hexagonal GdRhBi [P-62m]
functional: r2SCAN meta-GGA
volume: 22.6 Å³/atom

Pb2TiTcO6 [R-3]
functional: r2SCAN meta-GGA
volume: 12.4 Å³/atom

monoclinic TaO(AsO4) [C2]
functional: r2SCAN meta-GGA
volume: 12.4 Å³/atom

TlSe-type InGaTe2 [I4/mcm]
functional: r2SCAN meta-GGA
volume: 30.9 Å³/atom

CsSbF6 [P3m1]
functional: PBE0
volume: 23.6 Å³/atom
experiment: CsSbF6 (R-3): volume 18.62 Å³/atom (diffraction)

orthorhombic Pd3Ga [Pnma], no spin
functional: DFT (PBE)
volume: 15.2 Å³/atom

orthorhombic Ta2FeCAs [Cmcm]
functional: r2SCAN meta-GGA
volume: 13.8 Å³/atom

La2(CN2)NCl [Cmmm]
functional: r2SCAN meta-GGA
volume: 18.2 Å³/atom
experiment: volume 18.23 Å³/atom (293 K, diffraction)

TlLuMgS3 [P21/m]
functional: r2SCAN+rVV10
volume: 22.3 Å³/atom

trigonal Cs4HgBi2 [P-3m1]
functional: r2SCAN+rVV10
volume: 48.7 Å³/atom

MnOF2·2H2O [C2/m]
functional: r2SCAN+rVV10
volume: 8.0 Å³/atom

PbSnSe2 [Pmn21]
functional: r2SCAN+rVV10
volume: 28.0 Å³/atom

YCr4Ti3O12 [R-3]
functional: r2SCAN+U
volume: 10.4 Å³/atom

tetragonal BaTiO3 [P41], no spin
functional: r2SCAN meta-GGA
volume: 13.0 Å³/atom
experiment: BaTiO3 (R3m): volume 12.84 Å³/atom (diffraction)

orthorhombic VOCl2 [Imm2]
functional: r2SCAN+U+rVV10
volume: 18.6 Å³/atom

tetragonal NaInTe2 [I4/mcm]
functional: r2SCAN+rVV10
volume: 30.8 Å³/atom
experiment: volume 31.53 Å³/atom (diffraction)

monoclinic Fe3CoAs4 [P21/m]
functional: r2SCAN meta-GGA
volume: 13.7 Å³/atom

tetragonal Na2TlGaSe4 [I-4]
functional: r2SCAN+rVV10
volume: 28.3 Å³/atom

hexagonal SrInSn [P63/mmc]
functional: r2SCAN meta-GGA
volume: 31.6 Å³/atom

tetragonal KAlF4 [P4/mbm]
functional: r2SCAN meta-GGA
volume: 13.0 Å³/atom
experiment: volume 13.05 Å³/atom (diffraction)

monoclinic La2CuTcO6 [P21/c]
functional: r2SCAN meta-GGA
volume: 12.6 Å³/atom

rhombohedral PtGeI6 [R3]
functional: rev-vdW-DF2
volume: 35.3 Å³/atom

K2W3Mo3Te6 [P21/m]
functional: r2SCAN+rVV10
volume: 37.7 Å³/atom

monoclinic Pb2NiTeO6 [C2/m]
functional: r2SCAN meta-GGA
volume: 12.7 Å³/atom